Calculated properties

| compound | symmetry | system | method | remark | calculated VBM–CBM gap [eV] | measured |
|---|---|---|---|---|---|---|
| K3VSnAs4 | P21 | - | DFT-HSE06 | - | 1.09 | - |
| elpasolite K2LiScF6 | Fm-3m | - | DFT-HSE06 | - | 9.50 | - |
| ScHfCu2 | No. 225 | - | DFT-r2SCAN | - | 0.00 | - |
| BaLa2ZnO5 | No. 140 | - | DFT-PBE | - | 3.19 | optical gap = 4.7 eV (roughly, from a Tauc plot for an indirect gap, at an unstated temperature, by diffuse reflectance, on a powder) |
| Cs7Sn4I3 | P-43m | - | DFT-HSE06 | - | 1.46 | - |
| Pb2ZnWO6 | Cm | - | r²SCAN+rVV10 | - | 2.69 | - |
| K2Zr(PO4)2 | No. 147 | - | DFT-r2SCAN | - | 5.36 | - |
| V6O7 | No. 225 | - | DFT-r2SCAN | - | 0.00 | - |
| Zn2AlGe2As5 | C2 | - | DFT-HSE06 | - | 1.25 | - |
| RbNdO2 | R-3m | - | DFT-HSE06 | 4f levels left out | 4.84 | - |
| MoRu2H3 | No. 156 | - | DFT-r2SCAN | - | 0.00 | - |
| Cs2NaBiCl6 | No. 225 | - | an optimally tuned hybrid with spin-orbit coupling | - | 5.19 | optical gap = 3.42 eV (UV-vis absorption) |
| RbAuCl3 | C2/m | start: r²SCAN | GW (G0W0 from r²SCAN) | - | 1.21 | - |
| SrTiO3 | No. 167 | - | DFT-HSE06 | - | 3.40 | SrTiO3 (Pm-3m): band gap = 3.2 eV (298 K) |
| Ca3Cu2Mn3O12 | P1 | - | r²SCAN+U | - | 0.97 | - |
| Pb2MgO2Cl2 | No. 139 | - | DFT-HSE06 | - | 3.03 | - |
| CuTe2I | P21/c | - | r²SCAN+rVV10 | - | 0.88 | optical gap = 1.2 eV (single crystal, 298 K, spectral reflectance) |
| Zr6Co2Cu | I4/mcm | - | DFT-r2SCAN | - | 0.00 | - |
| RaLaCuSe3 | No. 63 | - | DFT-HSE06 | - | 2.07 | - |
| PI4Cl3 | P-1 | - | DFT-HSE06 | - | 2.11 | - |
| Li7ONTe | No. 46 | - | DFT-HSE06 | - | 3.75 | - |
| Cu2BeSiTe4 | No. 121 | - | r²SCANh | - | 0.87 | - |
| K3Ba3Bi2Sb | No. 44 | - | DFT-HSE06 | - | 1.39 | - |
| CsPaSe3 | No. 221 | - | DD-r²SCANH with spin-orbit coupling | - | 1.29 | - |
| KTaTe3 | No. 194 | - | DFT-r2SCAN | - | 0.00 | - |
| Pb2Cl3F | P2/c | - | DFT-HSE06 | - | 4.46 | - |
| Li2SrCdN2 | No. 166 | - | DFT-HSE06 | - | 1.33 | - |
| BeSO4 | I-4 | - | DFT-HSE06 | - | 9.14 | - |
| LuCuZn3Te5 | No. 156 | - | DFT-HSE06 | - | 1.26 | - |
| Li3FeSiO5 | No. 5 | - | r²SCAN+U | - | 2.89 | - |
| Sr2MgMn2Sb2O2 | I4/mmm | - | DFT-r2SCAN | - | 0.71 | - |
| Sr3I2Cl4 | No. 164 | - | r²SCAN+rVV10 | - | 4.73 | - |